DFT results

| crystal | symmetry | case | functional | remark | result | experiment |
|---|---|---|---|---|---|---|
| monoclinic Pb3S2Se2Zn | No. 8 | - | DFT (LDA) | doubtful: it includes the strain energy of another functional's geometry | enthalpy of formation -0.42 eV atom⁻¹ | - |
| rhombohedral C2CrTa | No. 166 | - | DFT-PBEsol | - | D(E_F) 0.504 states/eV per atom; average band velocity magnitude at E_F 3.885 10⁵ m/s; spin polarization near E_F 27.03 %; isotropic shear modulus μ (Hill approximation) 191.0 GPa; E_VRH 470.7 GPa; elastic constant C11 528.8 GPa | - |
| In | I4/mmm | - | DFT-PBE | - | volume 27.4 Å3/atom | volume = 25.49 Å³/atom (diffraction) |
| rhombohedral ordered Mg0.5Zn0.5O | No. 166 | - | MACE-MPA-0 (machine-learned potential) | - | isotropic shear modulus μ (Hill approximation) 76.29 GPa; E_VRH 197.6 GPa; energy per atom referenced to the R3m structure 27.70 meV/atom | - |
| TaHf3Se2Te6 | P3m1 | - | PET-MAD-S 1.6 (machine-learned potential) | doubtful: it includes the strain energy of another functional's geometry | enthalpy of formation -0.83 eV atom⁻¹ | - |
| PtPb3Se3Te | P4/mmm | - | DFT-PBE | - | DOS near E_F (about ±0.2 eV) 0.329 states/eV per atom | - |
| natrite (CNa2O3) | - | +3% (001) biaxial strain, out-of-plane dimension fixed | DFT-r2SCAN | - | average nearest-neighbor distance 1.680 Å; shortest center-to-vertex distance in the O coordination polyhedron 1.290 Å; distance from oxygen to the furthest atom in its first coordination sphere 1.293 Å | - |
| monoclinic AuCu5Sn6 | No. 12 | biaxial ε_∥ = +3%, (010) plane | DFT-PBE | - | unit cell dimension a 13.04 Å; unit cell dimension b 4.082 Å; unit-cell parameter c 9.309 Å; volumetric mass density 8.226 g cm⁻³; average nearest-neighbor distance 2.684 Å; shortest center-to-vertex distance in the Cu coordination polyhedron 2.609 Å | - |
| monoclinic Bi4Sb2Te9 | No. 12 | biaxial ε_∥ = +1.5%, (001) plane | PBE+D3(BJ) | doubtful: the gap is so narrow that the bands may be crossed or inverted | computed minimum direct band gap 0.067 eV | - |
| SnGe | P2 | - | DFT-PBEsol | - | volume 22.6 Å3/atom | - |
| orthorhombic N2O3Ti3 | No. 63 | - | DFT-PBEsol | - | computed bandgap energy 1.48 eV | - |
| hexagonal Al2N3Sc | No. 186 | in the GaAl2N3 lattice | DFT-PBEsol | - | CBM effective mass 0.86 mₑ | - |
| Zn2SnGeO6 | R3 | +0.75% biaxial strain in the (0001) plane | DFT-PBEsol | - | CBM effective mass 0.20 mₑ | - |
| orthorhombic N2NbOSc | No. 65 | uniaxial strain ∥ [010]: +2% | HSEsol | - | computed bandgap energy 2.21 eV | - |
| pyrochlore Cd2O7Sb2 | - | biaxial ε_∥ = -1%, (001) plane | DFT-PBE | - | computed minimum direct band gap 0.573 eV | - |
| orthorhombic ordered NiGe0.5Si0.5 | No. 26 | biaxial ε_∥ = +0.5%, (010) plane | DFT-PBEsol | - | computed bandgap energy 0.00 eV | - |